DFT results

Task: estimate the r²SCAN result for GaH₂Nb₁₀Sn₇V₁₄ in No. 47.
Answer: E_f -0.17 eV per atom

Q: What does r²SCAN+U give for Cu₅MnO₄ in No. 123?
A: The E_f is -0.72 eV per atom.

Q: What does r²SCAN+rVV10 give for Y2Zn2Se5 in Pmn21?
A: The net spin moment is 0.00 μ_B/atom.

Experimentally, CuLaO3 (R-3c) has a volume of 11.54 Å³/atom (diffraction).
Q: What does r²SCAN give for CuLaO₃ in No. 167?
A: The volume is 11.5 A^3/atom.